Simulation summary

V3CAs in Cmcm by DFT-r2SCAN -> enthalpy of formation -0.60 eV per atom
Na2Cu3(SeO3)4 in P-1 by r²SCAN+U -> enthalpy of formation -1.07 eV per atom
CoAl2Ta3O6F12 in P-3, no spin by r²SCAN+rVV10 -> enthalpy of formation -3.28 eV per atom
Al4GeSe3S in P1 by r²SCAN+rVV10 -> enthalpy of formation -0.82 eV per atom
V4Au5N3 in P-6m2 by DFT-r2SCAN -> enthalpy of formation -0.64 eV per atom
CaAl3 in P63/mmc by DFT-r2SCAN -> enthalpy of formation -0.26 eV per atom
CaYTe2 in P4/nmm by DFT-r2SCAN -> enthalpy of formation -1.72 eV per atom
Cu2NiO2 in C2/c by r²SCAN+U -> enthalpy of formation -0.66 eV per atom
tellurium dioxide (TeO2) in Fm-3m by DFT-HSE06 -> enthalpy of formation -0.44 eV per atom [expt.: TeO2 (P41212): formation enthalpy -322.7 kJ/mol]
YB2C2 in Pbam by DFT-PBEsol -> enthalpy of formation -0.47 eV per atom
EuTa2WS6 in Amm2 by DFT-r2SCAN -> enthalpy of formation -1.35 eV per atom
Ti8O5N3F8 in P4/mmm by DFT-PBEsol -> enthalpy of formation -2.88 eV per atom
V8O15F in Pmm2 by r²SCAN+U -> enthalpy of formation -2.51 eV per atom
Cs2Hg2ZnSnSb4 in C222 by DFT-HSE06 -> enthalpy of formation -0.28 eV per atom
NiReO4 in P2/c by DFT-r2SCAN -> enthalpy of formation -1.55 eV per atom
Hf3NbRe3Os in P4mm by r²SCAN+rVV10 -> enthalpy of formation -0.47 eV per atom
Ba8Al16O31 in P1 by DFT-r2SCAN -> enthalpy of formation -3.27 eV per atom
Ba2GeP4 in I-42d by DFT-r2SCAN -> enthalpy of formation -0.87 eV per atom
Li7I8 in C2/m by r²SCAN+D4 -> enthalpy of formation -1.27 eV per atom
Cs3NiO3 in P21/c by r²SCAN+U -> enthalpy of formation -1.26 eV per atom
K7NaNb8O16F16 in Pm by r²SCANh -> enthalpy of formation -3.12 eV per atom
BeIrSbSe2 in Pca21 by r²SCAN+rVV10 -> enthalpy of formation -0.64 eV per atom
CsTiNbO5 in Pnma by HSE06+D3 -> enthalpy of formation -2.84 eV per atom
Cs4Pd in Cmcm by r²SCAN+rVV10 -> enthalpy of formation 0.03 eV per atom
Sc3ZrN4 in Pm-3m by DFT-r2SCAN -> enthalpy of formation -2.15 eV per atom
Rb3Bi2SbF12 in Pna21 by DFT-r2SCAN -> enthalpy of formation -2.74 eV per atom
Rb2W3Mo3Te3Se3 in P-6 by r²SCAN+rVV10 -> enthalpy of formation -0.60 eV per atom
BiTeF in P4/nmm by DFT-r2SCAN -> enthalpy of formation -1.12 eV per atom
KNa2CoV2O8 in P-3m1 by r²SCAN+rVV10 -> enthalpy of formation -2.27 eV per atom
Ba6WO6F6 in R-3 by DFT-r2SCAN -> enthalpy of formation -3.44 eV per atom
W5Ir2B14 in Cmcm by DFT-r2SCAN -> enthalpy of formation -0.35 eV per atom
BaLaSe2 in R-3m by DFT-PBEsol -> enthalpy of formation -2.03 eV per atom